First-principles data

At the PBE level, NiAu$_2$Sn (space group F$\bar{4}$3m, #216) shows a formation energy per atom of 0.03 eV per atom. In the lab, SiC (3C, F-43m) shows a bulk modulus of 227 GPa (Raman). At the PBEsol level, 2H-silicon carbide (space group P6$_3$mc, #186) shows a bulk modulus B$_0$ of 222 GPa. Experimentally, HfTiO4 (orthorhombic, Pbcn) has an optical gap of 3.42 eV (nanostructure, nanocrystalline sputtered film, allowed indirect transition, optical transmission). According to PBEsol, HfTiO4 (space group I-4m2) has a computed band gap of 2.22 eV. As measured, Hg (rhombohedral A10, R-3m) has a density of 14.193 g/cm³ (234 K). According to PBE, mercury (Hg) (space group P6/mmm, #191) has a mass per unit volume of 11.58 g/cm³. According to PBE, jadeite (NaAlSi2O6) (space group C2/c) has a m$_e$* of 0.43 mₑ. Measurements on unstrained Na2CO3 (C2/m) find a volume of 11.56 Å³/atom (295 K, diffraction). At the PBEsol+D3(BJ) level, monoclinic sodium carbonate (-1.5% biaxial strain in the (001) plane) shows a V/N of 10.8 Å3/atom. At the PBE level, PbSiCSn (space group Pmm2, #25) shows a density of states within about 0.2 eV of the Fermi energy of 0.259 states/eV per atom and a ⟨v$_F$⟩ of 8.672 10⁵ m/s. At the GFN1-xTB (tight binding) level, In$_2$PAs (space group P$\bar{4}$m2, #115) (+1.6% biaxial strain in the (110) plane) shows a V/N of 27.5 Å3/atom. At the PET-OMAD-S (machine-learned potential) level, GaBSb2 (space group P-4m2) shows a V/N of 22.7 Å3/atom. As measured, SiO2 (P42/mnm) has a volume of 7.75 Å³/atom (diffraction). According to SevenNet-0 (machine-learned potential), stishovite (silica) (space group P4$_2$/mnm, #136) has a V/N of 8.0 Å3/atom. According to PBEsol, γ-molybdenum monocarbide (space group P$\bar{6}$m2, #187) (remark: without LO-TO splitting) has a highest-frequency Γ mode without LO–TO splitting of 609 cm^-1. According to WC, HfTi$_3$N$_2$ (space group Pmn2$_1$, #31) (+2.4% biaxial strain in the (001) plane, other dimensions held) has a density of states within about 0.4 eV of the Fermi energy of 0.551 states/eV per atom.